* La3Te2S (#164): GGA-PBEsol (remark: without LO-TO splitting) highest optical phonon frequency at Γ 255 1/cm
* BaPt5 (#191): HSEsol+SOC V/N 18.7 A^3/atom
* TiSnS2Te2 (P3m1): r2SCAN+D3(BJ) minimum optical phonon frequency ω_min at the Γ point (imaginary modes negative) 19.04 1/cm
* CaPdAlGe (#160): rVV10 E_f -0.59 eV atom⁻¹
* HgZnSeS (Cc): GGA-PBEsol polycrystalline transverse sound velocity 1.833 km/s, θD^el 213.7 K
* Na3TaSe3S (Cm): r2SCAN meta-GGA εs 6.0
* Cd4ZnHgSe6 (#1): HSE06 hybrid DFT E_f -0.70 eV atom⁻¹
* Cs3AgMoWO8 (#156): mTASK calculated Eg 4.92 eV
* LuNiAs (#194): r2SCAN meta-GGA (remark: doubtful) near-Fermi-level density of states (DOS, window half-width ≈ 0.2 eV) 0.359 states/eV per atom
* ordered CdS0.5Te0.5 (#8): GGA-PBEsol V/N 24.0 A^3/atom
* inverse Heusler Fe2CoSi, biaxially strained by -0.75% in the (001) plane: PET-OMat-S (machine-learned potential) strain energy Es 1.034 meV atom⁻¹, avg. in-plane stress (+ = tension) -2.012 GPa
* HgSc2Se2Te2 (#5): r2SCAN+rVV10 electron effective mass m* 0.42 m_e
* chalcopyrite CuBS2, biaxially strained by +2.25% in the (100) plane: r2SCAN-L strain energy Es 7.297 meV atom⁻¹, avg. in-plane stress (+ = tension) 3.828 GPa
* Tl3In2Cl2Br3 (#8): DFT-LDA V/N 31.9 A^3/atom
* ordered W0.5Mo0.5Ge2 (#123): GGA-PBEsol V/N 14.9 A^3/atom
* Ru2Rh2Co (#71): HSE06 hybrid DFT net spin moment 0.83 μB per atom
* TiV2Au (#216): WC near-Fermi-level density of states (DOS, window half-width ≈ 0.2 eV) 1.281 states/eV per atom, mean carrier speed at the Fermi energy 2.150 10⁵ m/s
* Ca2ThS4 (#65): r2SCAN+D3(BJ)-ATM highest Gamma-point phonon wavenumber of the calculated cell 288.5 1/cm
* GaAl3N3As (#156), biaxially strained by -0.8% in the (0001) plane: r2SCAN meta-GGA (remark: doubtful: the k-mesh, or the interpolation on it, may be too coarse) cell length c 11.14 Å, relative change in the (0001) interplanar spacing 0.486 %
* GdSnN (#129): HSEsol V/N 22.0 A^3/atom
* stannite Cu2HgGeS4 (#121), biaxially strained by +0.5% in the (110) plane: r2SCAN meta-GGA lattice parameter along the a axis 5.510 Å, cell length c 10.55 Å, ρ 5.482 g/cm^3, mean NN distance 2.308 Å, minimum first-shell distance around Hg 2.570 Å, longest Hg bond length in the first coordination shell 2.573 Å; vs measured: unstrained Cu2HgGeS4 (I-42m): a = 5.487, c = 10.542 Å (diffraction); unstrained Cu2HgGeS4 (low-temperature tetragonal, I-42m): density 5.5339 g/cm³ (calculated from X-ray cell)
* Ag2CaSnCl6 (#146): GGA-PBEsol minimum optical phonon frequency ω_min at the Γ point (imaginary modes negative) 43.42 1/cm, average high-frequency dielectric constant 4.189, orientationally averaged refractive index in the long-wavelength limit 2.047, ne − no -0.022
* ordered Mg0.25Cd0.75Se0.25Te0.75 (#156), +1.5% uniaxial deformation along [11-20]: HSE06 hybrid DFT calculated smallest valence-to-conduction band gap at the same k-point 1.369 eV, strain energy Es 0.918 meV atom⁻¹, uniaxial tensile stress (negative in compression) 0.587 GPa
* ordered Sc0.25In0.25Al0.5N (#12): HSE06 hybrid DFT calculated Eg 3.20 eV